First-principles data

formula, symmetry, functional, computed band gap [eV], experimental value
NaYSe2, P2/m, HSE06, 2.18, -
Sr2As (strontium arsenide), R-3m, r²SCAN, 0.00, -
KAgS (potassium silver sulfide), I4/mmm, PBE, 1.79, -
SiAs2, Pnnm, r2SCAN+rVV10, 0.00, -
LiZnPS4, I41, HSE06, 3.01, "LiZnPS4 (I-4): band gap 3.38 eV (powder, optical gap)"
ZnSnAsP, I212121, r2SCANh, 1.27, -
Na2SrTa2O7, I4/mmm, r2SCANh, 3.45, -
CaRu2B2 (calcium ruthenium boride), P2/m, r²SCAN, 0.00, -
Ti5Nb2In2B10 (titanium niobium indium boride), P3m1, PBE, 0.00, -
Pb(AsF6)F3, C2/c, HSE06, 4.41, -
KB2PH8, Imm2, PBE, 5.24, -
CaO2 (calcium oxide), Immm, DD-RSH-CAM, 6.63, -
pyrochlore AgSbO3, -, DD-r2SCANH with spin-orbit coupling, 2.98, "band gap 2.3 eV (powder, spectroscopic ellipsometry)"
K3BiBr6 (potassium bismuth bromide), R3, DD-RSH-CAM with spin-orbit coupling, 4.88, -
RbV2OTe2, P4/mmm, HSE06, 0.00, -
ScTiO3 (scandium titanium oxide), R32, r²SCAN, 0.00, -